Calculated properties

crystal  symmetry  system  functional  remark  result  experiment
monoclinic Ni₃Pt₆Co₂Fe  C2/m  -  PBEsol  -  N(E) within ~0.4 eV of EF 1.212 states/eV per atom; DOS spin polarization near EF -52.76 %; VRH shear modulus G 112.1 GPa; VRH Young's modulus 292.3 GPa; largest normal-mode wavenumber at the simulation cell's Brillouin-zone center 248.7 cm^-1; largest single-site spin moment (m_max) 3.111 μB  -
RbY2TlS4  P-6m2  -  PBEsol  without LO-TO splitting  highest optical phonon frequency at Γ 306 cm^-1  -
tetragonal In₅As₄Sb  I4̄m2  +0.8% [001] uniaxial strain  r2SCAN  -  lattice constant a 4.378 Å; cell parameter along the c axis 31.16 Å; volumetric mass density 5.536 g cm⁻³; mean nearest-neighbor separation 2.674 Å; shortest Sb nearest-neighbour distance 2.793 Å; maximum distance from Sb to its first-shell neighbors 2.793 Å  -
rhombohedral AlLuY₂O₆  R3̄  (101̄0) plane strained biaxially by +2%  r2SCAN  -  cell parameter along the c axis 13.60 Å; volumetric mass density 6.349 g cm⁻³; mean nearest-neighbor separation 2.024 Å; shortest Lu nearest-neighbour distance 2.190 Å; maximum distance from Lu to its first-shell neighbors 2.224 Å; εzz (z normal to the (101̄0) plane) -1.032 %  -
tetragonal SnCd₂SiAs₄  I4̄  -  r2SCAN  -  min. optical phonon freq. at Γ (imag. as negative) 47.19 cm^-1  -
orthorhombic Sn₈AuAg  C222  (100) plane strained biaxially by +1%  HSE06  -  N(E) within ~0.2 eV of EF 0.406 states/eV per atom; average in-plane stress (σxx + σyy)/2 (tensile > 0) 0.786 GPa  -
rhombohedral Al₂ScCNO  R3̄m  ε = +3% along [112̄0], all other strain components zero  PBEsol  -  energy difference ΔE with respect to the unstrained lattice 11.09 meV atom⁻¹; uniaxial stress σ (positive in tension) 10.41 GPa  -
rhombohedral Al₂InSc₂N₅  R3̄m  (0001) plane strained biaxially by -2.4%  HSE06  -  calculated energy band gap 1.76 eV  -
orthorhombic ZnMg₃S₄  Cmmm  -  r2SCAN-L  -  average volume per atom 17.0 A^3/atom  -
Heusler GaMnCo₂  Fm3̄m  (111) plane strained biaxially by +2%  r2SCAN  -  lattice constant a 5.739 Å; volumetric mass density 8.524 g cm⁻³; mean nearest-neighbor separation 2.440 Å; shortest Ga nearest-neighbour distance 2.439 Å; maximum distance from Ga to its first-shell neighbors 2.500 Å; εzz (z normal to the (111) plane) -0.701 %  unstrained GaMnCo2 (L21 full Heusler, Fm-3m): a = 5.77 Å (300 K, powder XRD)
monoclinic ZrSe₃  P2₁/m  +1% [010] uniaxial strain  HSE06+D3(BJ)  -  calculated energy band gap 0.75 eV  unstrained ZrSe3 (P21/m): band gap 1.1 eV (single crystal, 295 K, optical absorption)
In4NP2Sb  P3m1  -  r2SCAN  -  formation energy -0.06 eV per atom  -
monoclinic Ga₃ScSe₄Te₂  C2  -  rev-vdW-DF2  -  average volume per atom 25.5 A^3/atom  -
Cu  -  +1% [001] uniaxial strain  r2SCAN  -  N(E) within ~0.2 eV of EF 0.285 states/eV per atom; average band velocity magnitude at EF 11.40 10⁵ m/s; ħω_p (directional average) 9.262 eV; ab-plane unscreened plasma frequency 9.261 eV; intraband plasma frequency ωp (E ∥ c) 9.265 eV; product of resistivity and electron mean free path, averaged over directions 6.574 10⁻¹⁶ Ω m²  unstrained Cu (Fm-3m): plasma energy 9 eV (approximate, Drude plasma energy), plasma energy 8.7 eV (Drude fit with constant interband permittivity), plasma energy 9.3 eV (bulk, Drude parameter)
monoclinic Cd₂GeO₄  C2/m  constrained to the Cd₂HfO₄ lattice  HSE06  -  calculated lowest direct band-gap energy E_dir 1.474 eV  -
orthorhombic Rh₅Ge₃  Cmmm  -  HSE06  without LO-TO splitting  highest optical phonon frequency at Γ 310 cm^-1  -